Calculations on In5Sn in C2/m (+0.75% biaxial strain in the (010) plane) with DFT-PBE yield an atomic volume of 28.1 Å³/atom.

With DFT-r2SCAN, we obtain for Y₃Pd₄ in #148 (+1.5% uniaxial strain along [0001]) an atomic volume of 20.7 Å³/atom.

With PET-OMat-S (machine-learned potential), we obtain for TiTaAl6 in C2/m (-2% biaxial strain in the (001) plane) an energy difference ΔE with respect to the unstrained lattice of 9.727 meV atom⁻¹ and a half-trace of the in-plane stress tensor (compression negative) of -5.162 GPa.

Calculations on CoIn₂TiN₄ in #187 with PET-OMat-S (machine-learned potential) yield an atomic volume of 13.4 Å³/atom.

Calculations on SmPd₂Ga₂ in #139 with DFT-PBE yield an electronic DOS in a window of about ±0.2 eV centered on the Fermi energy of 1.990 states/eV per atom, a spin polarization near the Fermi level of 68.23 % and a maximum atom-resolved spin moment of 5.448 Bohr magnetons.

Calculations on ZrSSe in P2/m with PET-OMat-S (machine-learned potential) (remark: doubtful: it includes the strain energy of another functional's geometry) yield a ΔEf of -1.45 eV/atom.

Calculations on FeB-type titanium monosilicide in #62 (+3% biaxial strain in the (100) plane) with MACE-MPA-0 (machine-learned potential) yield an atomic volume of 15.2 Å³/atom.

With DFT-PBE, we obtain for ZrTiGe₄O₁₂ in #5 (+3.6% shear strain between [001] and [010]) (remark: doubtful) a directionally averaged hole effective mass (harmonic mean) of 2.617 m₀.

Calculations on In₅ScN₆ in #25 (on the lattice of In5AlN6) with DFT-PBE (remark: without LO-TO splitting) yield a highest-frequency Γ mode without LO–TO splitting of 619 cm^-1.

With DFT-PBEsol, we obtain for Sc₃NSe₃ in #189 (+1.5% uniaxial strain along [11-20]) a mean strain normal to the load axis of -0.351 %.

With SCAN, we obtain for a sheet of bismuth tellurium chloride (-1.6% uniaxial strain along a shortest lattice vector) (remark: doubtful) an electron affinity (EA) of 4.02 eV.

Calculations on rock-salt lanthanum monoarsenide in #225 (+0.5% uniaxial strain along [110]) with optB88-vdW yield a minimum optical phonon frequency ω_min at the Γ point (imaginary modes negative) of 127.7 cm^-1.

Calculations on MoP in P-6m2 (+3.38% shear strain between [1-100] and [11-20]) with AM05 yield an electronic DOS in a window of about ±0.2 eV centered on the Fermi energy of 0.380 states/eV per atom, an average electron speed at the Fermi level of 6.358 10⁵ m/s, an energy difference ΔE with respect to the unstrained lattice of 5.885 meV atom⁻¹ and a shear stress of 3.938 GPa.

With WC, we obtain for a sheet of SnSe2 an electron affinity (EA) of 5.24 eV.

With DFT-PBE, we obtain for β-trisilicon tetranitride (+3.6% uniaxial strain along [1-100], other dimensions held) a mean distance to the closest neighbouring atom of 1.763 Å, a shortest center-to-vertex distance in the N coordination polyhedron of 1.760 Å and a first-shell N bond distance (max.) of 1.784 Å.

Calculations on cubic perovskite strontium cobaltate (-2% biaxial strain in the (001) plane) with DFT-PBEsol yield an electronic DOS in a window of about ±0.2 eV centered on the Fermi energy of 0.650 states/eV per atom, a spin polarization near the Fermi level of -74.93 %, a maximum atom-resolved spin moment of 1.818 Bohr magnetons, an energy difference ΔE with respect to the unstrained lattice of 5.685 meV atom⁻¹ and a half-trace of the in-plane stress tensor (compression negative) of -4.639 GPa. In the lab, SrCoO3 (cubic perovskite, Pm-3m) shows an ordered moment of 2.5 μB (single crystal, for Co, high-pressure synthesis).

With DFT-PBEsol, we obtain for Ca2SiO4 in P21/c (-4.5% uniaxial strain along [100]) a cell length a of 5.455 Å, a b lattice parameter of 8.323 Å, a c-axis lattice parameter of 9.189 Å, a density ρ of 3.098 g/cc, a mean distance to the closest neighbouring atom of 1.818 Å and a shortest center-to-vertex distance in the Ca coordination polyhedron of 2.266 Å. Experimentally, Ca2SiO4 (P21/c) has a = 5.48 Å (X-ray diffraction by Midgley, on the paper's own axes). Experimentally, unstrained Ca2SiO4 (β, P21/c) has a density of 3.33 g/cm³.

With DFT-PBE, we obtain for SrCaRu2O6 in I-42m (+0.5% biaxial strain in the (001) plane) a strain component in the direction normal to (001) of -0.360 %.

Calculations on W₂Mo₂S₃Se₅ in #156 with GFN1-xTB (tight binding) yield a calculated Eg^dir of 0.788 eV.

With r2SCAN+rVV10, we obtain for Ti2CN in Cmmm an electronic DOS in a window of about ±0.4 eV centered on the Fermi energy of 0.306 states/eV per atom.

With DFT-PBE, we obtain for L12 PdCu₃ in #221 (-3% biaxial strain in the (001) plane) an electronic DOS in a window of about ±0.2 eV centered on the Fermi energy of 0.341 states/eV per atom and an average electron speed at the Fermi level of 7.347 10⁵ m/s.

Calculations on BaCaTi2O6 in Fm-3m with MACE-MPA-0+D3(BJ) (machine-learned potential) yield an atomic volume of 12.2 Å³/atom.

Calculations on Ba₂SrHf₃O₉ in #164 with r2SCAN+rVV10 yield a calculated Eg^dir of 4.354 eV.

Calculations on Si6C5Ge in Cm with DFT-PBE yield an atomic volume of 12.0 Å³/atom.

With DFT-PBE, we obtain for β-quartz silicon(IV) oxide (+1.5% shear strain between [11-20] and [1-100]) a mean distance to the closest neighbouring atom of 1.623 Å, a shortest center-to-vertex distance in the Si coordination polyhedron of 1.622 Å and a first-shell Si bond distance (max.) of 1.625 Å.

With DFT (LDA), we obtain for a sheet of ZrMo2O8 (+2% biaxial strain in its plane) an energy difference ΔE with respect to the unstrained lattice of 5.616 meV atom⁻¹ and an average in-plane stress σ2D (+ tensile, − compressive) of 1.586 N/m.

With DFT-r2SCAN, we obtain for Ge₁₁C in #156 (+0.8% biaxial strain in the (0001) plane) an atomic volume of 21.4 Å³/atom.

Calculations on Zr₂TiPtSi₄ in #6 (+2% biaxial strain in the (001) plane, other dimensions held) with PET-MAD-S 1.6 (machine-learned potential) yield an energy difference ΔE with respect to the unstrained lattice of 13.22 meV atom⁻¹ and a half-trace of the in-plane stress tensor (compression negative) of 6.142 GPa.

With DFT-PBE, we obtain for CoCd₂Ga₂ in #141 a ΔEf of 0.05 eV/atom.

With GW (G0W0@PBE), we obtain for 2H-copper scandium oxide (-2% biaxial strain in the (0001) plane) a calculated Eg^dir of 3.505 eV. Experimentally, unstrained CuScO2 (3-layer polytype, R-3m) has an optical gap of 3.88 eV (powder, UV-vis absorption spectra).

With DFT-PBEsol, we obtain for cubic perovskite lanthanum gallium oxide an atomic volume of 11.6 Å³/atom. When LaGaO3 (Pnma) is measured, the volume is 11.74 Å³/atom (diffraction).

With DFT-PBE, we obtain for BaSrZr₂O₆ in #160 (remark: without LO-TO splitting) a highest-frequency Γ mode without LO–TO splitting of 789 cm^-1.